lithium gallium oxide LiGaO2 (I41/amd)
functional: DFT (r2SCAN)
remark: doubtful: two programs disagree under PBEsol
c-axis lattice thermal conductivity at room temperature: 8.678 W m⁻¹ K⁻¹
measured: LiGaO2 (Pna21): thermal conductivity = 17 W/(m K) (single crystal, 295 K, 3-omega)

B2GaN2P (I-4m2), under biaxial strain of +1.2% in the (001) plane
functional: DFT (PBEsol)
remark: doubtful
c-axis lattice thermal conductivity at room temperature: 19.61 W m⁻¹ K⁻¹

magnesium mercury zinc telluride Mg3Hg2ZnTe6 (P3m1)
functional: DFT (r2SCAN)
remark: doubtful
c-axis lattice thermal conductivity at room temperature: 0.769 W m⁻¹ K⁻¹

magnesium cadmium zinc telluride MgCdZnTe3 (R3m)
functional: DFT (r2SCAN)
remark: doubtful
c-axis lattice thermal conductivity at room temperature: 4.487 W m⁻¹ K⁻¹

In2NP (P-4m2)
functional: DFT (r2SCAN)
remark: doubtful: two programs disagree under PBEsol; metallic, and in good metals electrons carry most of the heat; the lattice part leaves out scattering by electrons, so may be too high
c-axis lattice thermal conductivity at room temperature: 28.82 W m⁻¹ K⁻¹

OTeZr (P4/nmm)
functional: DFT (r2SCAN)
remark: doubtful
c-axis lattice thermal conductivity at room temperature: 1.343 W m⁻¹ K⁻¹

magnesium hafnium oxide MgHfO3 (R-3)
functional: DFT (r2SCAN)
remark: doubtful
c-axis lattice thermal conductivity at room temperature: 9.062 W m⁻¹ K⁻¹

magnesium zinc sulfide MgZn6S7 (R3m)
functional: DFT (PBEsol)
remark: doubtful
c-axis lattice thermal conductivity at room temperature: 16.28 W m⁻¹ K⁻¹